Ni (nickel) (Fm-3m) | MS2 | atomic volume 10.4 A^3/atom [lab value: volume 10.94 Å³/atom (293 K, diffraction)]
K4Nb2S11 (Pca21), on the r2SCAN+rVV10 structure | G₀W₀@HSE06 | calculated Eg (direct) 3.09 eV
Cu2SnS3 (Cc), on the r2SCAN structure | mTASK | calculated Eg (direct) 0.18 eV
LaIr2 (Fd-3m) | HSE06 | formation energy -0.79 eV/atom
Ta4AlC3 (P63/mmc) | PBEsol, at 300 K with vibrations, on the crystal relaxed again in that | atomic volume 12.7 A^3/atom [lab value: volume 12.64 Å³/atom (293 K, diffraction)]
LuCd4O(BO3)3 (Cm) | LDA | length of lattice vector a 7.805 Å | lattice constant b 15.479 Å | c-axis length 3.389 Å | lattice angle β 99.40 °
KBaB5O9 (P21/c) | BEEF-vdW | length of lattice vector a 6.767 Å | lattice constant b 14.767 Å | c-axis length 8.592 Å | lattice angle β 104.65 °
Ca4GdO(BO3)3 (gadolinium calcium oxyborate) (Cm) | r²SCAN | binding energy per atom relative to free atoms 6.49 eV/atom